DFT results

Formula, Space group, Case, Method, Remark, Mean atomic volume [Å³ per atom], experimental value
ZrNiCuAl, P63mc, -, vdW-DF3-opt1, -, 14.7, -
AgBr₃, "R3̄m, #166", -, vdW-DF3-opt2, -, 30.5, -
Cd₂GeSe₄, "I4̄2m, #121", ε_biax = +0.8% in the (001) plane, MACE-MPA-0 (machine-learned potential), -, 30.1, -
In₂AsP, "Cm, #8", -, HSE06 hybrid DFT, -, 27.0, -
Ca₂RbO₆I, "R3̄, #148", -, r2SCAN meta-GGA, -, 15.8, -
CdI2-type vanadium diiodide, -, -3% [11̄00] uniaxial strain, DFT-LDA, -, 29.5, -
double perovskite InNaRb₂F₆, -, -, HSE06 hybrid DFT, -, 16.7, -
Pd₃NiNb₄Ta₄, "I4mm, #107", at 6 GPa, r2SCAN+SOC, -, 16.1, -
YNbO4, Cmmm, -, SevenNet-l3i5+D3(BJ) (machine-learned potential), -, 13.6, YNbO4 (C2/c): volume 12.22 Å³/atom (diffraction)
TaVC, Cm, -, PET-OMat-S (machine-learned potential), -, 12.5, -
InSb-IV, Cmcm, -1.2% uniaxial strain along [001], r2SCAN meta-GGA, doubtful: it relaxed to a cell whose proportions differ from the given one's by over 8%, 28.5, unstrained InSb (F-43m): volume 34.12 Å³/atom (diffraction)
WBaS₄, "I4₁/a, #88", -, GGA-PBEsol, -, 27.5, -
IrCoGe₂, "Pmn2₁, #31", -, PET-OMat-S (machine-learned potential), -, 14.8, -
1T-PdSe2, P-3m1, -, rVV10, -, 21.0, PdSe2 (Pbca): volume 21.20 Å³/atom (diffraction)
PdCsCl₃, "C2/m, #12", -, SevenNet-0 (machine-learned potential), doubtful: it relaxed to a cell whose proportions differ from the given one's by over 8%, 36.2, -
SnTi₂HfC₄, "P3m1, #156", -, PET-OMat-S (machine-learned potential), -, 14.5, -
TaSiBi, "P4/nmm, #129", -, optB88-vdW, -, 20.5, -
Pb₃La₆O₂, "I4/mmm, #139", -, r2SCAN meta-GGA, -, 29.7, -
Bi₂ErLi₃, "P3̄m1, #164", -, GGA-PBEsol, -, 22.2, -
TlPF6, R-3, -, GGA-PBEsol, -, 14.9, TlPF6 (Pa-3): volume 15.64 Å³/atom (diffraction)
Sr2Ni2GaGe, P4mm, -, r2SCAN meta-GGA, -, 22.5, -
IrTaGe, "P6̄2m, #189", -, PET-OMat-S (machine-learned potential), -, 15.8, -
AgNaO₂, "C2/c, #15", -, AM05, -, 15.5, -
MoTiS₃Te, "P3m1, #156", at 4 GPa, rVV10, -, 19.4, -
barium metatantalate (BaTa₂O₆), "Pbam, #55", -, SOGGA, -, 13.6, -
TiNbZrN₃, "P6₃22, #182", -, MACE-MPA-0 (machine-learned potential), -, 11.2, -
NiZnP, "F4̄3m, #216", -, WC, -, 13.4, -
Ga₆InAs₅Sb₂, "Imm2, #44", ε_biax = -2% in the (001) plane, HSEsol, -, 24.1, -
HgTe, F-43m, +1% biaxial strain in the (110) plane, r2SCAN meta-GGA, -, 35.9, unstrained HgTe (F-43m): volume 34.01 Å³/atom (diffraction)
GaAuHf₄N₂, "P6̄m2, #187", -, r2SCAN+SOC, -, 15.6, -
CrMo₂S₂Se₄, "P3m1, #156", -, rVV10, not the ground state; doubtful, 20.3, -
Al₂SiSe, "I4̄2d, #122", -, PET-OMAD-S (machine-learned potential), -, 23.3, -